Relaxed structures from a DFT study of Be on Mo's site in MoSe2 (P63/mmc)

They can include metastable forms and reference structures, such as a clean host or a free molecule. Learned potentials proposed many of the starting structures, and made any amorphous part.

A periodic cell (BeMo37Se76, charge +1, atomic moments summing to 0.9 μB), relaxed in r2SCAN+rVV10:
114
Lattice="-11.5687 -8.5875 0 -13.2214 5.725 0 -6.6107 0 -13.0926" pbc="T T T"
Se -16.454 -7.685 -11.561
Se -14.893 -4.788 -11.588
Se -18.182 -4.622 -11.596
Se -26.372 -1.953 -11.572
Se -19.848 -1.845 -11.563
Se -16.508 -1.823 -11.577
Se -16.501 3.784 -11.56
Se -24.76 -4.792 -11.534
Se -21.447 -4.821 -11.505
Se -23.122 -1.931 -11.535
Se -13.206 -1.909 -11.534
Se -9.892 -1.892 -11.486
Se -24.784 0.942 -11.545
Se -11.523 0.941 -11.487
Se -21.498 0.961 -11.526
Se -18.193 0.979 -11.537
Se -14.85 0.96 -11.534
Se -19.857 3.832 -11.5
Se -19.527 -7.478 -11.103
Mo -14.843 -6.756 -9.972
Mo -16.553 -3.747 -9.974
Mo -26.428 -3.839 -9.886
Mo -23.121 -3.835 -9.865
Mo -13.239 -3.842 -9.905
Mo -19.839 -3.733 -9.914
Mo -24.78 -0.969 -9.883
Mo -21.493 -0.951 -9.872
Mo -18.179 -0.936 -9.89
Mo -14.862 -0.949 -9.88
Mo -23.154 1.887 -9.859
Mo -19.845 1.906 -9.857
Mo -16.519 1.901 -9.878
Mo -13.212 1.905 -9.861
Mo -18.147 4.693 -9.883
Mo -11.573 -0.972 -9.84
Mo -8.284 -1.016 -9.754
Mo -9.949 1.875 -9.768
Be -18.452 -6.836 -9.044
Se -16.536 -7.673 -8.257
Se -18.2 -4.751 -8.276
Se -14.946 -4.819 -8.318
Se -21.452 -4.755 -8.196
Se -11.608 -4.797 -8.219
Se -13.247 -1.954 -8.214
Se -9.967 -1.98 -8.155
Se -26.454 -1.925 -8.239
Se -23.139 -1.92 -8.21
Se -19.825 -1.879 -8.216
Se -16.529 -1.911 -8.241
Se -21.499 0.941 -8.197
Se -14.876 0.949 -8.211
Se -11.635 0.925 -8.16
Se -18.176 0.951 -8.213
Se -19.798 3.787 -8.167
Se -16.5 3.794 -8.207
Se -13.213 3.815 -8.205
Se -8.469 0.815 -7.932
Se -18.178 -6.68 -4.968
Se -14.874 -6.678 -4.972
Se -11.567 -6.677 -4.972
Se -23.135 -3.816 -4.966
Se -19.832 -3.817 -4.967
Se -16.524 -3.82 -4.971
Se -13.223 -3.818 -4.97
Se -9.914 -3.816 -4.965
Se -21.483 -0.953 -4.967
Se -18.177 -0.954 -4.97
Se -14.872 -0.954 -4.97
Se -11.566 -0.952 -4.964
Se -8.257 -0.963 -4.955
Se -4.955 -0.954 -4.965
Se -19.83 1.91 -4.964
Se -16.525 1.912 -4.967
Se -13.221 1.912 -4.964
Se -9.921 1.916 -4.956
Se -14.872 4.772 -4.969
Mo -13.219 -7.63 -3.314
Mo -21.484 -4.765 -3.301
Mo -18.176 -4.77 -3.309
Mo -14.872 -4.773 -3.308
Mo -11.568 -4.769 -3.309
Mo -8.261 -4.771 -3.306
Mo -23.136 -1.906 -3.309
Mo -19.829 -1.907 -3.31
Mo -16.524 -1.91 -3.311
Mo -13.221 -1.909 -3.31
Mo -9.914 -1.909 -3.304
Mo -6.603 -1.909 -3.3
Mo -18.175 0.955 -3.309
Mo -14.874 0.955 -3.308
Mo -11.57 0.957 -3.303
Mo -8.261 0.955 -3.307
Mo -4.953 0.955 -3.309
Mo -16.523 3.82 -3.306
Mo -13.221 3.822 -3.306
Se -11.57 -6.678 -1.652
Se -16.523 -3.818 -1.652
Se -13.22 -3.817 -1.651
Se -18.176 -0.955 -1.654
Se -14.875 -0.955 -1.653
Se -11.569 -0.955 -1.651
Se -6.607 1.909 -1.651
Se -14.868 -6.682 -1.649
Se -23.139 -3.811 -1.647
Se -19.827 -3.814 -1.65
Se -9.918 -3.817 -1.648
Se -6.607 -3.821 -1.648
Se -21.483 -0.957 -1.649
Se -8.26 -0.953 -1.647
Se -4.951 -0.95 -1.646
Se -16.524 1.91 -1.65
Se -13.224 1.913 -1.649
Se -9.915 1.91 -1.647
Se -14.873 4.781 -1.647

A periodic cell (BeMo37Se76, charge -2, atomic moments summing to 1.7 μB), relaxed in r2SCAN+rVV10:
114
Lattice="-11.5687 -8.5875 0 -13.2214 5.725 0 -6.6107 0 -13.0926" pbc="T T T"
Se -18.186 -4.59 -11.559
Se -16.449 -7.663 -11.524
Se -24.75 -4.766 -11.486
Se -14.9 -4.77 -11.526
Se -26.377 -1.922 -11.529
Se -23.11 -1.896 -11.491
Se -13.21 -1.887 -11.487
Se -19.842 -1.801 -11.523
Se -16.513 -1.801 -11.535
Se -24.789 0.972 -11.502
Se -21.497 1.006 -11.481
Se -18.178 1.02 -11.491
Se -14.843 0.988 -11.494
Se -11.524 0.96 -11.462
Se -16.495 3.819 -11.51
Se -19.862 3.86 -11.464
Se -21.446 -4.801 -11.445
Se -9.888 -1.85 -11.446
Se -19.526 -7.438 -11.071
Mo -14.822 -6.723 -9.908
Mo -13.236 -3.815 -9.858
Mo -19.83 -3.674 -9.874
Mo -16.534 -3.699 -9.911
Mo -26.413 -3.807 -9.843
Mo -23.115 -3.797 -9.823
Mo -24.771 -0.945 -9.842
Mo -21.484 -0.901 -9.829
Mo -18.174 -0.893 -9.849
Mo -14.866 -0.914 -9.838
Mo -11.576 -0.941 -9.8
Mo -23.163 1.931 -9.821
Mo -19.835 1.943 -9.818
Mo -16.495 1.937 -9.834
Mo -13.205 1.921 -9.818
Mo -18.154 4.713 -9.848
Mo -8.259 -0.997 -9.72
Mo -9.969 1.883 -9.727
Be -18.443 -6.804 -9.125
Se -16.558 -7.622 -8.254
Se -14.938 -4.79 -8.26
Se -18.196 -4.741 -8.272
Se -11.602 -4.767 -8.181
Se -21.436 -4.724 -8.173
Se -26.436 -1.898 -8.19
Se -23.127 -1.883 -8.171
Se -16.53 -1.866 -8.188
Se -13.248 -1.924 -8.177
Se -19.822 -1.833 -8.171
Se -21.497 0.99 -8.163
Se -18.164 0.992 -8.176
Se -14.868 0.976 -8.166
Se -16.496 3.833 -8.171
Se -13.2 3.839 -8.168
Se -9.957 -1.937 -8.122
Se -11.63 0.944 -8.109
Se -19.787 3.816 -8.132
Se -8.423 0.867 -7.92
Se -18.177 -6.682 -4.935
Se -14.874 -6.682 -4.938
Se -11.565 -6.678 -4.931
Se -23.136 -3.816 -4.928
Se -19.832 -3.819 -4.932
Se -16.527 -3.821 -4.938
Se -13.222 -3.821 -4.933
Se -9.916 -3.819 -4.928
Se -21.485 -0.956 -4.93
Se -18.179 -0.956 -4.934
Se -14.872 -0.956 -4.933
Se -11.568 -0.956 -4.927
Se -8.26 -0.963 -4.924
Se -4.955 -0.955 -4.932
Se -19.832 1.906 -4.93
Se -16.526 1.909 -4.932
Se -13.221 1.91 -4.928
Se -9.92 1.913 -4.924
Se -14.871 4.771 -4.932
Mo -13.22 -7.632 -3.274
Mo -21.486 -4.769 -3.264
Mo -18.178 -4.772 -3.273
Mo -14.874 -4.774 -3.273
Mo -11.569 -4.771 -3.267
Mo -8.263 -4.773 -3.269
Mo -23.137 -1.909 -3.266
Mo -19.831 -1.91 -3.271
Mo -16.526 -1.912 -3.275
Mo -13.222 -1.912 -3.27
Mo -9.915 -1.912 -3.266
Mo -6.605 -1.912 -3.266
Mo -18.178 0.953 -3.271
Mo -14.874 0.954 -3.271
Mo -11.57 0.953 -3.266
Mo -8.262 0.953 -3.272
Mo -4.954 0.953 -3.271
Mo -16.524 3.818 -3.27
Mo -13.221 3.818 -3.267
Se -14.868 -6.682 -1.608
Se -11.57 -6.68 -1.604
Se -23.139 -3.815 -1.602
Se -19.828 -3.817 -1.609
Se -16.524 -3.82 -1.613
Se -13.224 -3.82 -1.607
Se -9.917 -3.82 -1.604
Se -6.609 -3.821 -1.607
Se -21.483 -0.957 -1.604
Se -18.176 -0.956 -1.613
Se -14.876 -0.956 -1.613
Se -11.57 -0.957 -1.608
Se -8.26 -0.955 -1.609
Se -4.953 -0.953 -1.607
Se -16.526 1.909 -1.61
Se -13.223 1.908 -1.607
Se -9.914 1.906 -1.608
Se -6.607 1.907 -1.612
Se -14.873 4.778 -1.606

A periodic cell (BeMo37Se76), relaxed in r2SCAN+rVV10 with forces of up to 0.12 eV/Å left:
114
Lattice="-11.5687 -8.5875 0 -13.2214 5.725 0 -6.6107 0 -13.0926" pbc="T T T"
Se -16.417 -7.698 -11.57
Se -14.918 -4.798 -11.576
Se -18.178 -4.626 -11.576
Se -26.351 -1.957 -11.58
Se -19.845 -1.861 -11.552
Se -16.513 -1.805 -11.58
Se -16.5 3.786 -11.554
Se -24.759 -4.798 -11.534
Se -21.457 -4.812 -11.509
Se -23.115 -1.93 -11.529
Se -13.214 -1.91 -11.537
Se -9.89 -1.883 -11.478
Se -24.791 0.948 -11.545
Se -21.501 0.964 -11.528
Se -18.199 0.987 -11.533
Se -14.85 0.963 -11.531
Se -11.515 0.951 -11.477
Se -19.857 3.842 -11.511
Se -19.518 -7.465 -11.088
Mo -14.819 -6.788 -9.974
Mo -16.583 -3.713 -9.972
Mo -26.416 -3.836 -9.885
Mo -23.127 -3.84 -9.86
Mo -13.247 -3.838 -9.907
Mo -19.882 -3.746 -9.891
Mo -24.775 -0.965 -9.883
Mo -21.485 -0.942 -9.869
Mo -18.177 -0.927 -9.887
Mo -14.864 -0.947 -9.878
Mo -23.152 1.89 -9.86
Mo -19.857 1.919 -9.858
Mo -16.518 1.906 -9.876
Mo -13.214 1.908 -9.855
Mo -18.158 4.682 -9.887
Mo -11.582 -0.972 -9.841
Mo -8.268 -0.983 -9.761
Mo -9.929 1.901 -9.759
Be -18.424 -6.812 -9.039
Se -16.513 -7.67 -8.268
Se -14.97 -4.831 -8.335
Se -18.195 -4.733 -8.266
Se -11.613 -4.789 -8.222
Se -21.469 -4.739 -8.176
Se -13.253 -1.956 -8.212
Se -9.961 -1.967 -8.169
Se -26.435 -1.927 -8.233
Se -23.136 -1.914 -8.213
Se -19.827 -1.875 -8.211
Se -16.532 -1.892 -8.229
Se -21.502 0.948 -8.195
Se -14.878 0.95 -8.208
Se -11.624 0.929 -8.164
Se -18.184 0.963 -8.215
Se -19.798 3.796 -8.171
Se -16.501 3.8 -8.213
Se -13.217 3.811 -8.198
Se -8.445 0.836 -7.932
Se -18.177 -6.679 -4.963
Se -14.874 -6.678 -4.967
Se -11.565 -6.676 -4.964
Se -23.136 -3.814 -4.959
Se -19.832 -3.815 -4.962
Se -16.525 -3.818 -4.968
Se -13.223 -3.818 -4.965
Se -9.915 -3.815 -4.958
Se -21.484 -0.952 -4.96
Se -18.178 -0.952 -4.965
Se -14.872 -0.952 -4.965
Se -11.566 -0.952 -4.959
Se -4.956 -0.954 -4.959
Se -19.831 1.911 -4.957
Se -16.526 1.913 -4.962
Se -13.221 1.913 -4.959
Se -9.921 1.916 -4.951
Se -14.872 4.773 -4.963
Se -8.258 -0.962 -4.949
Mo -13.219 -7.629 -3.307
Mo -21.485 -4.765 -3.296
Mo -18.177 -4.769 -3.304
Mo -14.873 -4.772 -3.304
Mo -11.569 -4.769 -3.302
Mo -8.263 -4.77 -3.298
Mo -23.137 -1.906 -3.3
Mo -19.83 -1.907 -3.303
Mo -16.525 -1.909 -3.307
Mo -13.222 -1.909 -3.305
Mo -9.916 -1.909 -3.297
Mo -6.604 -1.909 -3.292
Mo -18.176 0.956 -3.302
Mo -14.874 0.957 -3.303
Mo -11.571 0.957 -3.297
Mo -8.262 0.955 -3.301
Mo -4.953 0.955 -3.302
Mo -16.523 3.821 -3.299
Mo -13.222 3.821 -3.299
Se -14.867 -6.68 -1.641
Se -11.57 -6.677 -1.642
Se -23.138 -3.812 -1.639
Se -19.827 -3.814 -1.643
Se -16.524 -3.816 -1.646
Se -13.222 -3.816 -1.644
Se -9.919 -3.816 -1.638
Se -6.608 -3.82 -1.639
Se -21.482 -0.957 -1.64
Se -18.175 -0.954 -1.647
Se -14.874 -0.954 -1.647
Se -11.571 -0.954 -1.642
Se -8.261 -0.952 -1.64
Se -4.95 -0.949 -1.637
Se -16.524 1.912 -1.642
Se -13.224 1.912 -1.641
Se -9.915 1.91 -1.64
Se -6.606 1.91 -1.645
Se -14.873 4.782 -1.64

A periodic cell (BeMo37Se76, charge -1, atomic moments summing to 2.6 μB), relaxed in r2SCAN+rVV10:
114
Lattice="-11.5687 -8.5875 0 -13.2214 5.725 0 -6.6107 0 -13.0926" pbc="T T T"
Se -16.438 -7.693 -11.569
Se -14.892 -4.781 -11.556
Se -18.189 -4.656 -11.567
Se -26.386 -1.939 -11.553
Se -16.524 -1.849 -11.552
Se -24.761 -4.788 -11.515
Se -21.464 -4.817 -11.475
Se -23.121 -1.917 -11.517
Se -19.847 -1.851 -11.543
Se -13.221 -1.905 -11.512
Se -9.912 -1.879 -11.485
Se -24.792 0.948 -11.523
Se -11.533 0.944 -11.483
Se -21.497 0.976 -11.512
Se -18.19 0.982 -11.521
Se -14.858 0.954 -11.52
Se -16.486 3.781 -11.549
Se -19.868 3.858 -11.478
Se -19.534 -7.462 -11.089
Mo -14.829 -6.722 -9.933
Mo -26.426 -3.834 -9.871
Mo -16.539 -3.756 -9.93
Mo -13.239 -3.832 -9.879
Mo -19.844 -3.731 -9.889
Mo -24.78 -0.966 -9.866
Mo -21.489 -0.934 -9.856
Mo -18.185 -0.932 -9.872
Mo -14.879 -0.946 -9.86
Mo -16.516 1.903 -9.863
Mo -18.114 4.718 -9.894
Mo -23.129 -3.818 -9.848
Mo -11.583 -0.964 -9.826
Mo -23.159 1.906 -9.849
Mo -19.84 1.917 -9.849
Mo -13.22 1.897 -9.846
Mo -8.325 -1.003 -9.748
Mo -9.983 1.883 -9.745
Be -18.465 -6.837 -9.112
Se -16.555 -7.65 -8.277
Se -18.207 -4.782 -8.271
Se -14.929 -4.806 -8.273
Se -11.6 -4.789 -8.206
Se -21.463 -4.738 -8.182
Se -26.445 -1.919 -8.219
Se -23.134 -1.904 -8.195
Se -19.829 -1.871 -8.196
Se -16.539 -1.908 -8.216
Se -13.254 -1.941 -8.198
Se -21.495 0.964 -8.191
Se -18.178 0.963 -8.201
Se -14.883 0.951 -8.194
Se -19.798 3.821 -8.186
Se -16.499 3.804 -8.198
Se -13.216 3.816 -8.194
Se -9.981 -1.968 -8.138
Se -11.647 0.927 -8.136
Se -8.46 0.838 -7.932
Se -18.178 -6.68 -4.946
Se -14.875 -6.679 -4.949
Se -11.567 -6.677 -4.946
Se -23.137 -3.815 -4.942
Se -19.833 -3.817 -4.945
Se -16.527 -3.819 -4.949
Se -13.223 -3.818 -4.946
Se -9.916 -3.817 -4.942
Se -21.484 -0.954 -4.944
Se -18.178 -0.954 -4.947
Se -14.873 -0.954 -4.946
Se -11.568 -0.954 -4.941
Se -8.26 -0.962 -4.937
Se -4.956 -0.953 -4.944
Se -19.831 1.91 -4.944
Se -16.526 1.912 -4.945
Se -13.222 1.912 -4.941
Se -9.921 1.916 -4.936
Se -14.873 4.772 -4.945
Mo -13.22 -7.63 -3.289
Mo -21.486 -4.765 -3.278
Mo -18.177 -4.77 -3.286
Mo -14.874 -4.772 -3.286
Mo -11.569 -4.77 -3.283
Mo -8.262 -4.771 -3.285
Mo -23.136 -1.907 -3.282
Mo -19.83 -1.907 -3.286
Mo -16.525 -1.909 -3.288
Mo -13.221 -1.909 -3.285
Mo -9.915 -1.909 -3.281
Mo -6.606 -1.909 -3.28
Mo -18.177 0.956 -3.286
Mo -14.874 0.956 -3.284
Mo -11.57 0.956 -3.281
Mo -8.262 0.954 -3.286
Mo -4.954 0.955 -3.285
Mo -16.524 3.82 -3.283
Mo -13.221 3.821 -3.282
Se -14.868 -6.68 -1.623
Se -11.569 -6.678 -1.623
Se -23.14 -3.812 -1.619
Se -19.829 -3.814 -1.625
Se -16.524 -3.817 -1.627
Se -13.223 -3.818 -1.623
Se -9.917 -3.818 -1.622
Se -6.609 -3.819 -1.625
Se -21.483 -0.955 -1.624
Se -18.176 -0.954 -1.629
Se -14.875 -0.954 -1.628
Se -11.57 -0.954 -1.624
Se -8.261 -0.954 -1.624
Se -4.954 -0.951 -1.622
Se -16.526 1.911 -1.625
Se -13.223 1.912 -1.623
Se -9.915 1.909 -1.624
Se -6.609 1.909 -1.627
Se -14.873 4.78 -1.622

A periodic cell (BeMo37Se76, charge -4), relaxed in r2SCAN+rVV10:
114
Lattice="-11.5687 -8.5875 0 -13.2214 5.725 0 -6.6107 0 -13.0926" pbc="T T T"
Se -18.164 -4.686 -11.555
Se -8.317 0.903 -11.554
Se -24.775 -4.777 -11.474
Se -21.475 -4.773 -11.513
Se -23.119 -1.908 -11.483
Se -19.823 -1.861 -11.513
Se -16.512 -1.862 -11.515
Se -13.235 -1.932 -11.475
Se -9.945 -1.945 -11.506
Se -24.803 0.93 -11.468
Se -11.593 0.93 -11.511
Se -21.48 0.977 -11.474
Se -18.165 0.985 -11.467
Se -14.863 0.964 -11.486
Se -14.881 -4.833 -11.434
Se -26.45 -1.928 -11.45
Se -16.514 3.843 -11.449
Se -19.78 3.85 -11.44
Se -16.701 -7.531 -11.153
Be -18.602 -6.421 -10.155
Mo -19.846 -3.758 -9.874
Mo -9.963 1.895 -9.874
Mo -26.408 -3.832 -9.789
Mo -23.108 -3.825 -9.836
Mo -13.225 -3.834 -9.808
Mo -16.486 -3.723 -9.847
Mo -24.767 -0.983 -9.811
Mo -11.574 -0.969 -9.832
Mo -8.311 -1.033 -9.847
Mo -21.464 -0.938 -9.829
Mo -18.163 -0.94 -9.831
Mo -14.882 -0.939 -9.825
Mo -23.16 1.903 -9.818
Mo -19.825 1.922 -9.811
Mo -16.487 1.914 -9.81
Mo -13.206 1.888 -9.824
Mo -14.792 -6.712 -9.721
Mo -18.116 4.717 -9.723
Se -18.142 -4.883 -8.354
Se -8.127 0.99 -8.356
Se -21.437 -4.792 -8.206
Se -14.898 -4.759 -8.153
Se -11.571 -4.788 -8.154
Se -23.095 -1.922 -8.169
Se -19.81 -1.913 -8.173
Se -16.527 -1.886 -8.15
Se -13.226 -1.912 -8.169
Se -9.932 -1.915 -8.155
Se -14.848 0.948 -8.155
Se -11.539 0.941 -8.171
Se -21.483 0.959 -8.163
Se -18.167 0.963 -8.165
Se -19.853 3.829 -8.152
Se -13.166 3.796 -8.162
Se -26.364 -1.942 -8.106
Se -16.459 3.777 -8.106
Se -16.378 -7.714 -7.996
Se -18.173 -6.678 -4.943
Se -14.868 -6.679 -4.944
Se -11.563 -6.675 -4.928
Se -23.132 -3.814 -4.932
Se -19.826 -3.817 -4.94
Se -16.526 -3.817 -4.943
Se -13.213 -3.816 -4.936
Se -9.91 -3.816 -4.929
Se -21.48 -0.954 -4.931
Se -18.178 -0.953 -4.933
Se -14.868 -0.953 -4.933
Se -11.563 -0.954 -4.935
Se -4.952 -0.953 -4.944
Se -8.258 -0.949 -4.942
Se -19.828 1.908 -4.933
Se -16.523 1.909 -4.931
Se -13.214 1.913 -4.933
Se -9.905 1.91 -4.941
Se -14.867 4.773 -4.931
Mo -13.218 -7.629 -3.269
Mo -21.479 -4.768 -3.271
Mo -18.174 -4.768 -3.276
Mo -14.87 -4.769 -3.276
Mo -11.564 -4.767 -3.267
Mo -8.257 -4.773 -3.269
Mo -23.131 -1.907 -3.268
Mo -19.83 -1.909 -3.269
Mo -16.523 -1.91 -3.275
Mo -13.215 -1.909 -3.271
Mo -9.908 -1.905 -3.272
Mo -6.605 -1.906 -3.272
Mo -18.175 0.956 -3.27
Mo -14.867 0.957 -3.271
Mo -11.56 0.957 -3.275
Mo -8.257 0.954 -3.276
Mo -4.949 0.955 -3.281
Mo -16.523 3.82 -3.272
Mo -13.213 3.82 -3.269
Se -14.871 -6.676 -1.611
Se -11.564 -6.678 -1.602
Se -23.131 -3.81 -1.6
Se -19.826 -3.818 -1.61
Se -16.522 -3.817 -1.611
Se -13.219 -3.816 -1.607
Se -9.909 -3.814 -1.605
Se -6.607 -3.815 -1.607
Se -21.483 -0.957 -1.599
Se -18.175 -0.955 -1.61
Se -14.87 -0.953 -1.613
Se -11.562 -0.951 -1.611
Se -8.256 -0.951 -1.612
Se -4.953 -0.951 -1.611
Se -16.52 1.911 -1.61
Se -13.213 1.911 -1.608
Se -9.908 1.911 -1.612
Se -6.602 1.91 -1.617
Se -14.869 4.774 -1.606

A periodic cell (BeMo37Se76, charge -3, atomic moments summing to 0.9 μB), relaxed in r2SCAN+rVV10:
114
Lattice="-11.5687 -8.5875 0 -13.2214 5.725 0 -6.6107 0 -13.0926" pbc="T T T"
Se -18.177 -4.657 -11.567
Se -8.309 0.923 -11.566
Se -24.779 -4.772 -11.474
Se -21.491 -4.753 -11.524
Se -23.125 -1.891 -11.482
Se -13.23 -1.93 -11.473
Se -9.935 -1.928 -11.501
Se -19.832 -1.845 -11.51
Se -16.516 -1.839 -11.515
Se -24.808 0.946 -11.468
Se -11.582 0.943 -11.508
Se -21.484 0.99 -11.476
Se -18.167 0.996 -11.471
Se -14.857 0.968 -11.483
Se -14.911 -4.837 -11.409
Se -26.445 -1.926 -11.45
Se -16.514 3.844 -11.446
Se -19.783 3.851 -11.449
Se -16.687 -7.54 -11.164
Be -18.607 -6.397 -10.166
Mo -19.864 -3.752 -9.88
Mo -9.947 1.926 -9.878
Mo -26.405 -3.828 -9.787
Mo -23.114 -3.812 -9.835
Mo -13.23 -3.829 -9.802
Mo -16.529 -3.693 -9.84
Mo -24.768 -0.963 -9.808
Mo -11.567 -0.957 -9.831
Mo -8.284 -1.012 -9.848
Mo -21.468 -0.921 -9.828
Mo -18.167 -0.921 -9.83
Mo -14.869 -0.936 -9.822
Mo -23.158 1.917 -9.817
Mo -19.827 1.931 -9.81
Mo -16.486 1.916 -9.808
Mo -13.201 1.896 -9.823
Mo -14.797 -6.759 -9.708
Mo -18.129 4.713 -9.723
Se -8.102 1.018 -8.358
Se -18.154 -4.848 -8.344
Se -21.447 -4.776 -8.2
Se -14.922 -4.767 -8.157
Se -23.096 -1.908 -8.168
Se -19.819 -1.9 -8.178
Se -13.22 -1.906 -8.164
Se -9.919 -1.895 -8.16
Se -21.487 0.972 -8.16
Se -18.171 0.974 -8.161
Se -14.841 0.953 -8.153
Se -11.523 0.957 -8.176
Se -13.166 3.8 -8.158
Se -11.572 -4.773 -8.15
Se -26.345 -1.945 -8.098
Se -16.53 -1.859 -8.146
Se -19.856 3.829 -8.142
Se -16.461 3.776 -8.106
Se -16.364 -7.727 -7.991
Se -18.174 -6.681 -4.943
Se -14.867 -6.68 -4.941
Se -11.564 -6.678 -4.93
Se -23.133 -3.816 -4.933
Se -19.827 -3.82 -4.94
Se -16.528 -3.819 -4.942
Se -13.217 -3.819 -4.935
Se -9.911 -3.818 -4.932
Se -21.482 -0.956 -4.933
Se -18.179 -0.956 -4.934
Se -14.87 -0.956 -4.934
Se -11.563 -0.955 -4.937
Se -8.258 -0.952 -4.94
Se -4.953 -0.958 -4.939
Se -19.828 1.905 -4.934
Se -16.524 1.905 -4.931
Se -13.215 1.91 -4.933
Se -9.906 1.907 -4.941
Se -14.868 4.77 -4.931
Mo -13.218 -7.633 -3.27
Mo -21.48 -4.771 -3.274
Mo -18.177 -4.772 -3.277
Mo -14.872 -4.771 -3.277
Mo -11.565 -4.77 -3.269
Mo -8.259 -4.775 -3.271
Mo -23.133 -1.909 -3.27
Mo -19.831 -1.912 -3.272
Mo -16.525 -1.91 -3.275
Mo -13.217 -1.909 -3.274
Mo -9.909 -1.908 -3.275
Mo -6.607 -1.911 -3.273
Mo -18.177 0.951 -3.27
Mo -14.869 0.953 -3.272
Mo -11.561 0.955 -3.276
Mo -8.258 0.955 -3.277
Mo -4.95 0.952 -3.28
Mo -16.523 3.815 -3.272
Mo -13.214 3.817 -3.27
Se -14.872 -6.679 -1.613
Se -11.565 -6.68 -1.605
Se -23.131 -3.814 -1.605
Se -19.828 -3.82 -1.612
Se -16.525 -3.819 -1.615
Se -13.221 -3.817 -1.611
Se -9.91 -3.816 -1.609
Se -6.609 -3.819 -1.609
Se -21.484 -0.958 -1.604
Se -18.178 -0.958 -1.611
Se -14.871 -0.956 -1.614
Se -11.563 -0.954 -1.614
Se -8.257 -0.953 -1.614
Se -4.954 -0.954 -1.613
Se -16.522 1.906 -1.611
Se -13.214 1.907 -1.611
Se -9.91 1.909 -1.614
Se -6.603 1.907 -1.617
Se -14.869 4.771 -1.608

A periodic cell (BeMo17Se36, charge -2, atomic moments summing to 1.8 μB), relaxed in r2SCAN+rVV10 with forces of up to 0.14 eV/Å left:
54
Lattice="9.916 0 0 4.958 8.5875 0 0 0 13.0926" pbc="T T T"
Se 9.923 3.929 1.477
Se 1.709 0.926 1.56
Se 5.02 0.935 1.587
Se 3.325 3.804 1.597
Se 6.623 3.766 1.64
Se 8.287 6.711 1.553
Se 11.606 6.745 1.584
Se 4.942 6.704 1.657
Se 8.429 1.047 1.895
Be 10.249 2.191 2.875
Mo 3.379 1.87 3.241
Mo 8.253 4.846 3.208
Mo 11.591 4.83 3.203
Mo 4.96 4.757 3.271
Mo 6.672 7.572 3.257
Mo 9.924 7.624 3.266
Mo 6.537 1.859 3.356
Mo 13.166 7.576 3.364
Se 9.892 3.628 4.683
Se 1.59 0.942 4.802
Se 3.269 3.792 4.88
Se 6.647 3.828 4.913
Se 4.988 6.67 4.936
Se 8.293 6.651 4.94
Se 4.901 0.913 4.981
Se 11.515 6.607 4.967
Se 8.125 0.861 5.091
Se 3.298 1.899 8.132
Se 6.609 1.9 8.13
Se 9.915 1.902 8.134
Se 4.955 4.762 8.136
Se 8.265 4.759 8.136
Se 11.561 4.756 8.134
Se 6.608 7.627 8.134
Se 9.912 7.627 8.138
Se 13.22 7.627 8.128
Mo 1.654 0.948 9.797
Mo 8.263 0.948 9.789
Mo 4.959 0.953 9.794
Mo 3.305 3.809 9.794
Mo 6.611 3.808 9.796
Mo 9.916 3.812 9.802
Mo 4.957 6.675 9.796
Mo 8.261 6.672 9.796
Mo 11.574 6.673 9.791
Se 3.303 1.899 11.458
Se 6.613 1.895 11.458
Se 9.911 1.896 11.459
Se 4.956 4.761 11.457
Se 8.257 4.76 11.456
Se 11.571 4.764 11.455
Se 6.606 7.625 11.457
Se 9.917 7.624 11.451
Se 13.219 7.63 11.456

A periodic cell (BeMo17Se36, charge -2, atomic moments summing to 1.7 μB), relaxed in r2SCAN+rVV10 with forces of up to 0.16 eV/Å left:
54
Lattice="9.916 0 0 4.958 8.5875 0 0 0 13.0926" pbc="T T T"
Se 8.198 0.969 1.506
Se 9.896 3.953 1.509
Se 4.919 0.988 1.608
Se 6.557 3.882 1.574
Se 11.555 6.737 1.574
Se 8.245 6.774 1.619
Se 3.267 3.804 1.675
Se 4.997 6.755 1.671
Se 1.5 1.076 1.901
Be 9.355 2.279 2.943
Mo 6.576 1.971 3.219
Mo 8.217 4.823 3.214
Mo 13.17 7.635 3.25
Mo 4.944 4.805 3.283
Mo 11.552 4.89 3.258
Mo 9.936 7.669 3.283
Mo 3.365 1.88 3.37
Mo 6.693 7.647 3.375
Se 8.439 1.048 4.735
Se 9.936 3.724 4.755
Se 3.267 3.86 4.937
Se 6.622 3.85 4.907
Se 4.943 6.728 4.938
Se 5.07 0.977 4.969
Se 8.335 6.633 4.956
Se 11.578 6.731 4.953
Se 1.826 0.886 5.114
Se 3.314 1.918 8.147
Se 4.962 4.781 8.149
Se 11.57 4.778 8.148
Se 6.617 7.64 8.147
Se 13.227 7.649 8.149
Se 6.623 1.917 8.151
Se 9.922 1.92 8.15
Se 8.273 4.774 8.15
Se 9.924 7.645 8.153
Mo 1.665 0.964 9.804
Mo 4.968 0.97 9.812
Mo 8.275 0.968 9.816
Mo 3.313 3.827 9.811
Mo 6.619 3.83 9.809
Mo 9.925 3.83 9.817
Mo 4.967 6.693 9.811
Mo 8.271 6.69 9.809
Mo 11.58 6.691 9.811
Se 3.306 1.914 11.475
Se 6.617 1.92 11.474
Se 9.929 1.915 11.475
Se 4.961 4.781 11.47
Se 8.266 4.782 11.472
Se 11.578 4.78 11.472
Se 6.617 7.647 11.472
Se 9.922 7.642 11.468
Se 13.229 7.643 11.473
